| formula | space group | case | functional | remark | result | observed |
|---|---|---|---|---|---|---|
| Ba3CaP2O | P4/mmm | - | LDA | - | density of states within about 0.2 eV of the Fermi energy 0.230 states/eV per atom | - |
| TiTaSi4 | F222 | -2.4% uniaxial strain along [100] | PBE | - | density of states within about 0.2 eV of the Fermi energy 0.282 states/eV per atom; E_strained − E_unstrained 9.529 meV per atom; uniaxial stress (tension positive) -8.698 GPa | - |
| CuZn3O4 | Amm2 | - | PBE | - | density of states within about 0.2 eV of the Fermi energy 0.388 states/eV per atom; degree of spin polarisation around E_F -65.66 %; largest atomic spin magnetic moment 0.553 Bohr magnetons | - |
| rock-salt hafnium(IV) carbide | - | - | PBE | - | density of states within about 0.2 eV of the Fermi energy 0.138 states/eV per atom | - |
| Zr4Al2SbP | Pm | - | PBEsol | - | density of states within about 0.2 eV of the Fermi energy 0.337 states/eV per atom | - |
| AuCu2In | F-43m | on the lattice of AuCu2Ti | PBE | - | density of states within about 0.2 eV of the Fermi energy 0.255 states/eV per atom; mean Fermi speed 13.07 10⁵ m/s | - |
| NbW2Si6 | C222 | +3% uniaxial strain along [100], other dimensions held | r2SCAN | - | density of states within about 0.2 eV of the Fermi energy 0.240 states/eV per atom; E_strained − E_unstrained 14.99 meV per atom; uniaxial stress (tension positive) 11.14 GPa | - |
| CuN2 | Cmcm | at 20 GPa | LDA (VWN) | - | density of states within about 0.2 eV of the Fermi energy 0.432 states/eV per atom | - |
| WReO6 | P4/mmm | - | PBEsol | - | density of states within about 0.2 eV of the Fermi energy 0.161 states/eV per atom | - |
| Ag3In3Bi2 | Pmm2 | at 4 GPa | r2SCAN | - | density of states within about 0.2 eV of the Fermi energy 0.351 states/eV per atom | - |
| TiCrN2 | R-3m | at 6 GPa | PBEsol | - | density of states within about 0.2 eV of the Fermi energy 0.321 states/eV per atom; mean Fermi speed 4.875 10⁵ m/s; degree of spin polarisation around E_F -30.98 %; largest atomic spin magnetic moment 2.141 Bohr magnetons | - |
| RuNi | R-3m | +0.8% biaxial strain in the (0001) plane | LDA | - | density of states within about 0.2 eV of the Fermi energy 1.270 states/eV per atom; mean Fermi speed 3.877 10⁵ m/s; E_strained − E_unstrained 2.758 meV per atom | - |
| Nb6CN2 | P312 | - | PBEsol | - | density of states within about 0.2 eV of the Fermi energy 0.337 states/eV per atom | - |
| Ti2Nb2CN3 | Pmmm | +2% biaxial strain in the (100) plane, other dimensions held | RPBE | doubtful: the k-mesh, or the interpolation on it, may be too coarse | density of states within about 0.2 eV of the Fermi energy 0.418 states/eV per atom | - |
| SrCd | R-3m | - | optB88-vdW | doubtful: it relaxed to a cell whose proportions differ from the given one's by over 8% | density of states within about 0.2 eV of the Fermi energy 0.718 states/eV per atom | - |
| CuCoAl2 | Fm-3m | on the lattice of IrCoAl2 | PBEsol | - | density of states within about 0.2 eV of the Fermi energy 0.530 states/eV per atom; mean Fermi speed 5.428 10⁵ m/s; largest atomic spin magnetic moment 0.000 Bohr magnetons | - |
| ZrNbO4 | P-4m2 | - | LDA | - | density of states within about 0.2 eV of the Fermi energy 0.629 states/eV per atom | - |
| HfVTe4 | - | 2D sheet | PBEsol | doubtful: the average over energy may be far from the value at the Fermi level itself, and can even change the other way | density of states within about 0.2 eV of the Fermi energy 0.534 states/eV per atom | - |
| ZrTaCN | P3m1 | -0.5% biaxial strain in the (0001) plane | PBE | - | density of states within about 0.2 eV of the Fermi energy 0.223 states/eV per atom; mean Fermi speed 5.335 10⁵ m/s; E_strained − E_unstrained 1.240 meV per atom; half-trace of the in-plane stress tensor (compression negative) -3.093 GPa | - |
| Pt6GeSi2 | P-6 | +2% uniaxial strain along [0001], other dimensions held | SCAN | - | density of states within about 0.2 eV of the Fermi energy 0.204 states/eV per atom | - |
| CoCuIn3 | P3m1 | +2% biaxial strain in the (11-20) plane | PBE | - | density of states within about 0.2 eV of the Fermi energy 0.422 states/eV per atom; E_strained − E_unstrained 6.171 meV per atom; half-trace of the in-plane stress tensor (compression negative) 2.661 GPa | - |
| hexagonal tungsten mononitride | P-6m2 | +1% biaxial strain in the (0001) plane | SCAN | - | density of states within about 0.2 eV of the Fermi energy 0.463 states/eV per atom; mean Fermi speed 7.627 10⁵ m/s | - |
| W2CSi | R-3m | - | r2SCAN | - | density of states within about 0.2 eV of the Fermi energy 0.493 states/eV per atom; mean Fermi speed 5.256 10⁵ m/s | - |
| ScRuGe | P-62m | -3.6% biaxial strain in the (0001) plane, other dimensions held | LDA | - | density of states within about 0.2 eV of the Fermi energy 0.324 states/eV per atom; E_strained − E_unstrained 59.83 meV per atom; half-trace of the in-plane stress tensor (compression negative) -18.58 GPa | - |
| Au3In4Sn2 | P-3m1 | +2.25% uniaxial strain along [0001] | PBEsol | - | density of states within about 0.2 eV of the Fermi energy 0.367 states/eV per atom; E_strained − E_unstrained 2.436 meV per atom; uniaxial stress (tension positive) 1.429 GPa | - |
| B2 TiCo | - | - | r2SCAN | - | density of states within about 0.2 eV of the Fermi energy 0.603 states/eV per atom; mean Fermi speed 4.181 10⁵ m/s; degree of spin polarisation around E_F 64.85 %; polycrystalline shear modulus in the Voigt-Reuss-Hill approximation 87.54 GPa; Young's modulus (Voigt–Reuss–Hill average) 222.2 GPa; stiffness matrix element C11 273.0 GPa | shear modulus 54 GPa, Young's modulus 143 GPa, C11 203 GPa (rectangular parallelepiped resonance) |
| TaNi3GeSi3 | Pm | +1.5% biaxial strain in the (001) plane | revTPSS | - | density of states within about 0.2 eV of the Fermi energy 0.424 states/eV per atom; E_strained − E_unstrained 3.262 meV per atom; half-trace of the in-plane stress tensor (compression negative) 3.308 GPa | - |
| HfMoSe4 | - | 2D sheet, on the lattice of VMoSe4 | vdW-DF-cx | - | density of states within about 0.2 eV of the Fermi energy 0.551 states/eV per atom | - |
| LaPdIn | P-62m | - | PW91 | - | density of states within about 0.2 eV of the Fermi energy 0.774 states/eV per atom | - |
| In2Ga2SeTe3 | Pmm2 | +4.5% shear strain between [001] and [100] | PBE | - | density of states within about 0.2 eV of the Fermi energy 0.425 states/eV per atom | - |
| NbTi3Si4 | Pm | - | PBE | - | density of states within about 0.2 eV of the Fermi energy 0.481 states/eV per atom | - |
| Hf2NbN3 | P-3m1 | +1.5% uniaxial strain along [0001] | r2SCAN+rVV10 | - | density of states within about 0.2 eV of the Fermi energy 0.310 states/eV per atom | - |